First-principles data

Calculations on In2S3 (R-3m) ([1-100] axis strained by +2%, remaining dimensions unchanged) with PBE+D3(BJ) yield a mean distance to the closest neighbouring atom of 2.588 Å, a shortest In nearest-neighbour distance of 2.529 Å and a d_max from In to its first coordination shell of 2.883 Å.
With HSE06@PBE, we obtain for Hf4S7Se (P3m1) (under biaxial strain of -1.5% in the (0001) plane) a calculated Eg of 1.44 eV.
With DFT-PBE, we obtain for Cu3AgCo (Imm2) an electronic density of states near the Fermi level (within about 0.2 eV) of 0.899 states/eV per atom, a spin polarization around the Fermi energy of -64.59 % and a largest atomic spin magnetic moment of 1.619 Bohr magnetons.
With DFT-PBEsol, we obtain for ZrTi3Si4 (Pmmm) a crystallographic density Dx of 4.809 g/cm³, a mean distance to the closest neighbouring atom of 2.633 Å, a unit-cell edge length a of 3.688 Å, a lattice parameter b of 4.251 Å, a lattice parameter c of 7.646 Å and a mean distance d_avg of the 12 nearest atoms from the Zr site of 2.807 Å.
Calculations on NiI2 (C2/m) ([100] axis strained by -2.4%, remaining dimensions unchanged) with rVV10 yield a largest atomic spin magnetic moment of 1.242 Bohr magnetons, a ΔE vs. the undeformed cell of 3.995 meV atom⁻¹ and a uniaxial stress (tension positive) of -1.847 GPa. In the lab, unstrained NiI2 (C2/m) shows an ordered moment of 1.6 μB (for Ni, 4.2 K).
Calculations on tetradymite-type Sb2SeTe2 (R-3m) (-1.5% uniaxial strain along [11-20]) with PET-MAD-S 1.6+D3(BJ) (machine-learned potential) (remark: without LO-TO splitting) yield a maximum zone-center phonon frequency (no LO-TO splitting) of 187 cm-1. Experiment gives unstrained Sb2SeTe2 (rhombohedral tetradymite-type, R-3m) a highest zone-centre phonon of 168 cm⁻¹ (300 K, polarised micro-Raman).
With DFT (LDA), we obtain for SnO (Cmce) (remark: doubtful: it includes the strain energy of another functional's geometry) an enthalpy of formation of -1.21 eV/atom. Experimentally, SnO (P4/nmm) has a formation enthalpy of -70 kcal/mol.
Calculations on CdNi (P-6m2) with DFT-PBE yield a density of states at the Fermi level of 0.751 states/eV per atom.
Calculations on Co2VTi (Pmm2) (under biaxial strain of +2.4% in the (001) plane) with PET-OMAD-S (machine-learned potential) yield a ΔE vs. the undeformed cell of 12.46 meV atom⁻¹ and a ⟨σ∥⟩ (tension positive) of 6.421 GPa.
Calculations on Sn2ZnCdO6 (R3) (under biaxial strain of +0.5% in the (0001) plane) with PBE0@PBE yield a calculated Eg of 3.58 eV.
With rev-vdW-DF2, we obtain for MgGeO2 (Amm2) an average electron effective mass of 0.44 m_0.
Calculations on SnHfPb2O6 (P4/mmm) with revPBE yield an atomic volume of 14.6 Å³/atom.
Calculations on GaSb with DFT-PBE yield a bulk elastic modulus of 45 GPa. As measured, GaSb (F-43m) has a bulk modulus of 55 GPa (cubic).
With PBE+D3(BJ), we obtain for AlLiI4 (I4_1md) a crystallographic density Dx of 4.122 g/cm³, a mean distance to the closest neighbouring atom of 2.564 Å, a unit-cell edge length a of 8.344 Å and a lattice parameter c of 25.06 Å.
Calculations on Hg7S4Se3 (R3m) with Stillinger-Weber (force field) yield a Hill shear modulus of 21.65 GPa, an aggregate Young's modulus Y (VRH) of 58.05 GPa, an elastic stiffness coefficient c11 of 92.67 GPa, an elastic stiffness coefficient c12 of 46.77 GPa, an elastic stiffness coefficient c13 of 43.08 GPa and an elastic stiffness coefficient c33 of 95.45 GPa.
With DFT-PBEsol, we obtain for CdSnCs2Cl6 (P4/mmm) (lattice fixed to that of Cs2SnGeCl6) (remark: without LO-TO splitting) a maximum zone-center phonon frequency (no LO-TO splitting) of 237 cm-1.